Calculated properties

Within LDA, polar orthorhombic HfO2 doped with 3.12% Ca (cation-site basis) with both compensating (1.56%) and uncompensated (1.56%) vacancies on the O sites (cell and ions relaxed to zero stress, single Hf31CaO62 SQS cell) (remark: not checked against measurements) is found to have a lattice constant a of 5.182 Å, a lattice constant b of 4.976 Å and a lattice constant c of 5.010 Å.
Within PBEsol, B1-phase AlN with Mg occupying 33.3% and Ta occupying 16.7% of cation sites (cell and ions relaxed to zero stress, single Al24Mg16Ta8N48 SQS cell) (remark: not checked against measurements) is found to have a lattice constant a of 4.218 Å.
Within r2SCAN, LuPdIn in P-62m is found to have a lattice constant a of 7.660 Å and a lattice constant c of 3.679 Å. As measured, it has a = 7.62, c = 3.692 Å (room-temperature powder XRD).
Within r²SCAN+rVV10, BaSnO3 perovskite ((110) film at +2% biaxial strain, space group Cmmm, pseudocubic axes a ≤ b) (remark: not checked against measurements) is found to have a lattice constant a of 4.138 Å, a lattice constant b of 4.139 Å, a lattice constant c of 4.203 Å, a volume per formula unit of 71.96 Å³, a mean bond angle at the anions that join octahedra of 180.0 degrees and a largest deviation of a cell angle from 90° of 1.8 degrees.